Simulation summary

Task: estimate the r²SCAN, Reuss's bound at 300 K result for B20 MnGe.
Answer: B_R (300 K, r2SCAN) 64.5 GPa
Measurements on it find a bulk modulus of 106 GPa (cubic B20, powder, neutron diffraction under pressure).

Q: What does PBEsol+DMFT at 600 K with J = 0.1 eV and a fixed double counting give for Ti4Zn3Al intermetallic in Pmmm (j: 0.1, double counting: fixed, bands: pbesol, kelvin: 600)?
A: The spectral weight on magnetic ions normalised to the total at the poorer edge of the DMFT energy gap, assigned 0 if there is no gap or a broad band sets it is 0.00 %.

Task: estimate the r²SCAN result for CrB4 in Pnnm.
Answer: net magnetization 0.00 Bohr magnetons per atom

Task: estimate the r²SCAN result for MgAgSb in F-43m.
Answer: net magnetization 0.00 Bohr magnetons per atom

Q: What does r²SCAN+U give for the magnesium vanadium fluoride MgVF5 in C2/c?
A: The volume is 12.2 Å³/atom.

Task: estimate the AFQMC on the volume (with the RPA's size correction) result for Al2SiSe in I-42d.
Answer: bulk modulus from auxiliary-field quantum Monte Carlo 66.2 GPa, volume from auxiliary-field quantum Monte Carlo 23.32 Å³/atom and auxiliary-field quantum Monte Carlo correction to the volume -0.5 %

Task: estimate the r²SCAN result for La3Rh2In3 intermetallic in C2/m.
Answer: volume 26.1 Å³/atom

Q: What does r²SCAN give for the (10-1) surface plane of sibirskite (CaBO3H)?
A: The surface energy is 0.70 J/m².

Task: estimate the r²SCAN result for the (031) surface of Pb4Zr3TiO12 in Pm.
Answer: surface energy 0.97 J/m²

Q: What does r²SCAN give for Li3OCl in Pm-3m?
A: The volume is 11.4 Å³/atom.

Task: estimate the GGA-PBEsol result for the (170) surface plane of NdRhIn2 intermetallic in Cmcm.
Answer: surface energy 1.07 J/m²

Q: What does r²SCAN+U give for BiMnVO5 in P-1?
A: The max. atomic moment is 4.16 Bohr magnetons, the net magnetization is 0.00 T and the energy by which FM order is favored over the best competing order is -1 meV per magnetic atom.